Simulation summary

formula & symmetry & case & method & remark & result & measured \\
\hline
Ir3In2Al & P4/mmm & - & DFT-PBEsol & without LO-TO splitting & top optical phonon 364 cm-1 & - \\
Ba2Sn3O8 & C2/m & - & DFT-PBEsol & - & static permittivity 10.5 & - \\
hcp iridium & - & - & vdW-DF-C09 & - & density of states within about 0.2 eV of the Fermi level 1.181 states/eV per atom & - \\
MoCo4Al3 & P4/mmm & - & SevenNet-0 (machine-learned potential) & - & bulk modulus 199 GPa & - \\
InGaAlP3 & P3m1 & - & DD-RSH-CAM & - & theoretical smallest direct gap 1.967 eV & - \\
Ag2CuAl9 & P-3m1 & - & PET-OMat-S (machine-learned potential) & - & energy of formation 0.03 eV/atom & - \\
Ta3W4Ru & Pmm2 & - & WC & doubtful: it includes the strain energy of another functional's geometry & energy of formation 0.08 eV/atom & - \\
ordered Ga0.5Al0.5Sb & P3m1 & under uniaxial strain of +1% in the [0001] direction & DFT-r2SCAN & - & energy relative to the unstrained cell 0.978 meV/atom; uniaxial stress, positive in tension 1.106 GPa & - \\
NiB & Cmcm & - & DFT-HSE06 & - & volume 7.8 Å³/atom & volume = 8.02 Å³/atom (diffraction) \\
VNi & P21/m & - & SevenNet-l3i5 (machine-learned potential) & - & energy of formation -0.17 eV/atom & - \\
PtIr2Cu3 & P-6m2 & +2.25% biaxial strain in the (0001) plane, other dimensions held & DFT-HSE06 & without LO-TO splitting & top optical phonon 211 cm-1 & - \\
In2Ga3As4Sb & R3m & (0001) in-plane biaxial strain of +2% & DFT-PBEsol & without LO-TO splitting & top optical phonon 247 cm-1 & - \\